First-principles data

| Formula | Symmetry | System | Method | Remark | Result | experiment |
|---|---|---|---|---|---|---|
| chalcopyrite AgAlS2 | I-42d, tetragonal | - | AM05 | - | min. optical phonon freq. at Γ (imag. as negative) 37.76 cm^-1; average high-frequency dielectric constant 5.969; directionally averaged long-wavelength refractive index 2.443; refractive index difference n_e − n_o -0.065 | refractive index 2.3 (chalcopyrite) |
| Pb2CdSeS2 | C2/c | - | SevenNet-0 (machine-learned potential) | - | elastic-constant Debye temperature T_D 183.0 K | - |
| monoclinic ordered CuAlS1.5Te0.5 | C2, monoclinic | - | PBEsol | doubtful | average high-frequency dielectric constant 7.933; directionally averaged long-wavelength refractive index 2.817 | - |
| Ga7AlN5As3 | P3m1 | - | LDA | doubtful: it includes the strain energy of another functional's geometry | formation enthalpy -0.4 eV/atom | - |
| Ti2TaIr | P42/mmc | - | HSEsol | - | calculated VBM–CBM gap 0.0 eV | - |
| hexagonal Nb2P3 | P-6m2, hexagonal | - | mBEEF | - | formation enthalpy -0.7 eV/atom | - |
| trigonal ordered In0.5Ga0.5P | P3m1, trigonal | -1.5% uniaxial strain parallel to [1-100] | PBEsol | - | E_strained − E_unstrained 1.805 meV/atom; axial stress under uniaxial loading (tensile positive) -1.579 GPa | - |
| monoclinic Ta8ZrNb3 | C2/m, monoclinic | - | r²SCAN | - | longitudinal sound velocity v_l (polycrystalline) 4.206 km s⁻¹; shear sound speed (polycrystalline) 1.843 km s⁻¹; elastic-constant Debye temperature T_D 234.6 K | - |
| zircon LuVO4 | - | - | r²SCAN | - | a-axis lattice constant 7.016 Å; c-axis length 6.215 Å; density 6.294 g cm⁻³; average nearest-neighbor distance ⟨d_NN⟩ 1.795 Å; minimum first-shell distance around O 1.705 Å; maximum first-shell bond length around oxygen 1.705 Å | a = 7.024, c = 6.232 Å (zircon type), density 6.23 g/cm³ (zircon type) |
| L12 Pd3Au | - | - | PBEsol | - | ρ(300 K) 6 μΩ-cm | - |
| tetragonal SrZnAsF | P4/nmm, tetragonal | - | LDA | - | cell volume per atom 18 Å^3/atom | - |
| rhombohedral Ni3C | - | - | MS-B86bl | - | cell volume per atom 10 Å^3/atom | - |
| rhombohedral GaN | R3m, rhombohedral | ε_biax = +1.6% in the (0001) plane | PBEsol | - | cell volume per atom 12 Å^3/atom | unstrained GaN (P63mc): volume 11.52 Å³/atom (diffraction) |
| cubic ordered Sr0.5Ca0.5Sc2O4 | F-43m, cubic | - | r²SCAN+D3(BJ) | - | average high-frequency dielectric constant 3.808; directionally averaged long-wavelength refractive index 1.951; refractive index difference n_e − n_o 0.000 | - |
| rhombohedral Sc2SbTe | R3m, rhombohedral | - | PBEsol | - | bulk modulus K 69 GPa | - |
| cubic NbNiCuAl | F-43m, cubic | - | HSE06 | - | bulk modulus K 179 GPa | - |